## cubic lead titanate
r²SCAN, over all directions results
m$_{e}$*: 0.75 m_0

## Pb$_{7}$GeO$_{16}$ (Immm, No. 71)
r2SCAN results
net magnetic moment μ: 0.0 μB/atom

## 1T-TiSeS
optB86b-vdW results
ρ: 4.35 g cm⁻³
E$_{hull}$ (compound itself excluded from the hull): -3 meV atom⁻¹
density of states at the Fermi level: 0.22 per eV per atom

## PdCoSi(210) surface (Pnma, No. 62), slab: large
r2SCAN results
H$_{2}$O adsorption energy (r2SCAN): -0.54 eV
NH$_{3}$ adsorption energy (r2SCAN): -0.91 eV
r2SCAN adsorption energy difference (H$_{2}$O minus NH$_{3}$): 0.373 eV

## CaPo (Fm-3m)
QSGW with the vertex results
vertex-corrected QSGW band gap: 2.99 eV
minimum direct band gap from QSGW with vertex corrections: 3.09 eV

## Nb$_{2}$Te$_{2}$Se (P2$_{1}$/m, No. 11)
r²SCAN+rVV10 results
ρ: 7.45 g cm⁻³
E$_{hull}$ (compound itself excluded from the hull): 7 meV atom⁻¹
cohesive energy: 4.96 eV per atom
density of states at the Fermi level: 0.46 per eV per atom

## SnAlAgTe$_{4}$ (I$\bar{4}$, No. 82)
r²SCAN+rVV10 results
cell volume per atom: 33 Å³ per atom

## Ag$_{32}$PdSc$_{31}$ (Im$\bar{3}$m, No. 229)
PBEsol results
shear modulus of elasticity: 28 GPa
E-modulus: 75 GPa

## Ga2TeS2 (I41md), (110) surface
r²SCAN+rVV10 results
E$_{vac}$ − E$_{CBM}$ (semilocal DFT): 3.38 eV
ionization potential (semilocal DFT): 5.82 eV

## La2Pt3Sn5 (Ibam)
r2SCAN results
ρ: 10.23 g cm⁻³
E$_{hull}$ (compound itself excluded from the hull): 35 meV atom⁻¹
cohesive energy: 4.99 eV per atom
density of states at the Fermi level: 0.30 per eV per atom

## Cs2NaSbCl6 double perovskite (Fm-3m)
the study of doping limits (r²SCAN+rVV10, against HSE06's band edges) results
E$_{CBM}$ − E$_{pin}$ for n-type doping: 2.09 eV

## AuLaGe(10$\bar{1}$2) surface (P6$_{3}$mc, No. 186)
r2SCAN results
E$_{ad}$ of H using r²SCAN: -0.752 eV
CO adsorption energy (r2SCAN): -1.00 eV
difference in adsorption energy (H minus CO) at the r2SCAN level: 0.25 eV

## Sn$_{2}$BeMgAs$_{4}$ (I$\bar{4}$, No. 82), silver at the magnesium position
the study of a defect (r²SCAN+rVV10, against HSE06's band edges) results
formation energy of the defect with the Fermi level at mid-gap, under growth conditions that favour it: 0.57 eV
mid-gap defect formation energy minimised over sites and allowed chemical potentials: 0.57 eV

## Zr24W7N48Se (Cm)
HSE06 results
calculated VBM–CBM gap: 2.6 eV

## ZnMg$_{2}$As$_{2}$ (P3m1, No. 156), hydrogen in an interstitial position
the study of a defect (r²SCAN, against HSE06's band edges) results
formation energy of the defect with the Fermi level at mid-gap, under growth conditions that favour it: 1.85 eV

## Y$_{4}$C$_{2}$Se (R$\bar{3}$m, No. 166)
rev-vdW-DF2 results
ρ: 5.06 g cm⁻³
E$_{hull}$ (compound itself excluded from the hull): 19 meV atom⁻¹
density of states at the Fermi level: 0.43 per eV per atom

## Pb$_{23}$CaO$_{24}$ (Amm2, No. 38)
HSE06+D3 results
calculated E$_{g}$ (with SOC): 1.81 eV
ρ: 9.43 g cm⁻³
E$_{hull}$ (compound itself excluded from the hull): 23 meV atom⁻¹

## InScTe$_{3}$ (P3m1, No. 156)
r²SCAN+rVV10 results
shear modulus of elasticity: 15 GPa
E-modulus: 38 GPa

## Ag$_{2}$GeS$_{3}$ (Cc, No. 9)
r²SCAN+rVV10 results
calculated VBM–CBM gap: 1.4 eV
expt.: Ag2GeS3 (Cmc21): optical gap 2.04 eV (extrapolated as for an indirect gap, at an unstated temperature, by diffuse reflectance, on a polycrystalline sample)

## scheelite SrWO4 (I41/a)
HSE06 results
electron Fermi-surface complexity factor calculated with the HSE06 hybrid functional: 1.2
HSE06 electron effective mass along the lightest direction: 2.45 m_0
maximum eigenvalue of the electron effective mass tensor at the HSE06 level: 9.61 m_0
minimum vertical separation between the two lowest conduction bands near the CBM (HSE06): 0.00 eV
assured electron complexity factor (HSE06): 1.2
assured conduction-band density of states effective mass at the HSE06 level: 3.19 m_0

## Os$_{4}$Ca$_{3}$Ge$_{4}$ (I$\bar{4}$3m, No. 217)
r2SCAN results
ρ: 8.88 g cm⁻³
cohesive energy: 5.27 eV per atom
density of states at the Fermi level: 0.534 per eV per atom

## C49 HfSi2 (Cmcm)
r2SCAN results
average vacancy-set energy: 0.79 eV

## CaBa$_{3}$P$_{2}$Br$_{2}$ (Cm, No. 8)
derived from HSE06, and from the study of self-trapping (r²SCAN, with the carrier's self-interaction removed), with any spin-orbit correction results
calculated energy gap, corrected for any spin-orbit coupling, minus the depth of the self-trapped hole (STH) state measured from the VBM: 1.31 eV

## VZr$_{8}$Y$_{7}$N$_{16}$ (P$\bar{1}$, No. 2)
r2SCAN results
E$_{form}$: -1.9 eV per atom